compound & space group & system & method & remark & result & lab value \\
\hline
Lu2Si2Se7 & C2/m & - & PBEsol & - & m$_e$* 0.28 mₑ & - \\
Sr$_6$TaSe$_8$ & Fm$\bar{3}$m & - & WC & - & calculated electronic band gap 0.00 eV & - \\
Pb$_2$FeTaO$_6$ (lead iron tantalate) & P4/mmm & -3.6% (110) biaxial strain, out-of-plane dimension fixed & PBEsol & not the ground state & mean density of states in a window of roughly ±0.2 eV centred on E$_F$ 0.301 states/eV per atom; spin polarisation of the electronic states near the Fermi level -60.35 %; largest single-site spin moment (m$_{max}$) 2.256 Bohr magnetons & unstrained Pb2FeTaO6 (alloy, R3m): ordered moment = 3.08 μB (for Fe, 10 K, neutron powder diffraction) \\
LaFI$_2$ & R3m & - & SevenNet-0+D3(BJ) (machine-learned potential) & - & B$_0$ 20 GPa & - \\
VPd$_7$ & Fm$\bar{3}$m & - & r2SCAN & - & B$_0$ 180 GPa & - \\
MgZnPbTiO6 & R3 & on the lattice of MgZnPbMnO6 & r2SCAN & doubtful & directionally averaged hole effective mass (harmonic mean) 1.903 mₑ & - \\
Hf5Bi4 & I4/m & +1.6% biaxial strain in the (001) plane & HSE06 & doubtful & total energy per atom referenced to zero strain 4.708 meV/atom & - \\
TbRu2CP & Cmcm & - & SevenNet-0 (machine-learned potential) & - & V/N 14.9 Å³/atom & - \\
Rh$_3$Ni$_5$ & Cmmm & - & MACE-MPA-0 (machine-learned potential) & - & G$_{VRH}$ 94.64 GPa; Hill-averaged Young's modulus 247.6 GPa; Hill-averaged Poisson ratio 0.308; v$_L$ (polycrystal) 5.803 km s⁻¹; transverse sound velocity v$_t$ of the polycrystalline aggregate 3.057 km s⁻¹; Θ$_D$ (elastic) 440.3 K & - \\
NaAgGa2Te4 & I-42m & - & r2SCAN & - & ΔH$_f$ -0.47 eV/atom & - \\
Cs2NaLi2Br5 & P1 & P1 order & TASK & doubtful & m$_e$* 0.41 mₑ & - \\
Y$_4$GeSe$_3$ & P2/c & constrained to the Sc$_4$GeSe$_3$ lattice & PBEsol & - & mean density of states in a window of roughly ±0.4 eV centred on E$_F$ 0.292 states/eV per atom & - \\
double perovskite Ba2FeMoO6 & Fm-3m & -1.6% biaxial strain in the (110) plane & PBEsol+DMFT & - & maximum long-time d-shell magnetic moment in the paramagnetic phase 4.726 Bohr magnetons; maximum equal-time d-shell moment 4.753 Bohr magnetons & - \\
Al$_4$As$_3$Sb & I2$_1$2$_1$2$_1$ & - & MACE-MPA-0+D3(BJ) (machine-learned potential) & - & G$_{VRH}$ 31.89 GPa; Hill-averaged Young's modulus 84.44 GPa; maximum phonon frequency at Γ (simulation cell) 352.1 cm⁻¹; energy relative to the ordered P$\bar{4}$m2 structure 0.024 meV/atom; Hill-averaged Poisson ratio 0.324; Vickers hardness H$_V$ from an empirical formula 4.816 GPa & - \\
Pt$_3$Ni$_2$ & P$\bar{1}$ & FM spin arrangement & HSE06 & - & calculated electronic band gap 0.00 eV & - \\
Sr$_2$IrO$_4$ (distrontium iridium tetroxide) & I4/mmm & at 15 GPa & revTPSS & - & mean density of states in a window of roughly ±0.2 eV centred on E$_F$ 0.468 states/eV per atom & - \\
C$_{18}$H$_{10}$F$_3$NO$_6$S$_4$ & P$\bar{1}$ & at 3 GPa & rVV10 & - & a 7.660 Å; unit-cell parameter b 7.532 Å; lattice constant c 16.03 Å; ρ$_{calc}$ 2.058 g/cm³; mean nearest-neighbour distance 1.277 Å; shortest center-to-vertex distance in the F coordination polyhedron 1.358 Å & C18H10F3NO6S4 (P-1): a = 7.893, b = 8.096, c = 16.569 Å (single crystal, 300 K, single-crystal X-ray diffraction, on the paper's own axes) \\
HfMo$_3$N$_2$ & P4mm & - & optB86b-vdW & - & mean density of states in a window of roughly ±0.2 eV centred on E$_F$ 0.498 states/eV per atom & - \\
CrMnNi6 & P4/mmm & - & LDA & - & mean density of states in a window of roughly ±0.2 eV centred on E$_F$ 1.014 states/eV per atom; spin polarisation of the electronic states near the Fermi level 48.31 %; largest single-site spin moment (m$_{max}$) 3.015 Bohr magnetons & - \\
Fe$_6$Cu$_3$PdNi$_2$ & P4/mmm & - & r2SCAN & - & magnetization M 1.59 Bohr magnetons per atom & - \\
KSc$_2$NbO$_6$ & R3 & - & r2SCAN & - & median ħω of optical transitions 8.064 eV & - \\
Zr$_3$Ni$_4$Ge$_4$ & Immm & +2.4% (001) biaxial strain, out-of-plane dimension fixed & PBEsol & - & calculated electronic band gap 0.00 eV & - \\
Zr2PdSi2 & Immm & at 4.5 GPa & PBEsol & - & V/N 16.2 Å³/atom & - \\
CrN (chromium nitride) & I4/mmm & (110) plane strained biaxially by -2% & r2SCAN & - & V/N 8.7 Å³/atom & unstrained CrN (Fm-3m): volume = 8.92 Å³/atom (diffraction) \\
CaSn$_2$Te$_3$ & P$\bar{3}$m1 & (0001) plane strained biaxially by +2% & LDA & - & m$_e$* 0.15 mₑ & - \\
Mo$_3$W$_3$Si$_2$ & R32 & (0001) plane strained biaxially by -1% & PBEsol & - & total energy per atom referenced to zero strain 4.278 meV/atom; avg. in-plane stress (+ = tension) -4.808 GPa & - \\
Bi$_2$YInO$_6$ & Pc & (001) plane strained biaxially by +1.2% & r2SCAN & - & a 5.770 Å; unit-cell parameter b 6.162 Å; lattice constant c 10.10 Å; ρ$_{calc}$ 7.986 g/cm³; mean nearest-neighbour distance 2.198 Å; shortest center-to-vertex distance in the In coordination polyhedron 2.147 Å & - \\
Pb4Hg2Se3Te3 & Cm & at 1.5 GPa & PBEsol & - & a 14.08 Å; unit-cell parameter b 4.344 Å; lattice constant c 12.12 Å; ρ$_{calc}$ 9.127 g/cm³; mean nearest-neighbour distance 2.955 Å; average Hg-site bond length (6 nearest neighbors) 2.938 Å & - \\
C$_{26}$H$_{28}$N$_4$O$_2$ & P2$_1$/c & at 0.5 GPa & GW (G0W0@PBE) & - & calculated electronic band gap 3.27 eV & - \\
Mg$_2$ScWO$_6$ & R3 & - & SevenNet-0 (machine-learned potential) & - & V/N 11.3 Å³/atom & - \\
ZrPdSi & P6$_3$mc & - & PBEsol & - & mean density of states in a window of roughly ±0.2 eV centred on E$_F$ 0.280 states/eV per atom & - \\
Y$_8$CoAg$_2$ & C2/m & - & MACE-MPA-0 (machine-learned potential) & without LO-TO splitting & highest Γ-point phonon frequency 152 cm⁻¹ & - \\